First-principles data

ZrGeO4 (Cmmm, orthorhombic), biaxial ε_∥ = -0.8%, (010) plane; PBEsol; strain energy 3.203 meV/atom; avg. in-plane stress (+ = tension) -5.542 GPa
NbMoRu intermetallic (P4/nmm, tetragonal); rev-vdW-DF2; electronic density of states near the Fermi level (within about 0.2 eV) 0.763 states/eV per atom
magnesium tin antimonide Mg4SnSb (P4/mmm, tetragonal); LDA; average volume per atom 25 Å³ per atom
La6InPb3 intermetallic (Pmm2, orthorhombic); r2SCAN (remark: doubtful: it relaxed to a cell whose proportions differ from the given one's by over 8%); lowest optical phonon frequency at Γ (imaginary shown as negative) -26.48 cm-1
AuCu3 intermetallic (Pmmm, orthorhombic); r2SCAN; average volume per atom 13 Å³ per atom; vs experiment: AuCu3 (Pm-3m): volume = 13.08 Å³/atom (diffraction)
lanthanum cobalt indium boride LaCo2In2B (P4/mmm, tetragonal); AM05; electronic density of states near the Fermi level (within about 0.2 eV) 0.612 states/eV per atom; spin polarization around the Fermi energy 19.07 %; maximum site-projected spin moment 0.711 μ_B
theta-Al2O3; HSE06; calculated energy band gap 6.6 eV; vs experiment: band gap = 7.4 eV (θ)
Cu2GeSTe2 (Cm, monoclinic); HSE06; average volume per atom 24 Å³ per atom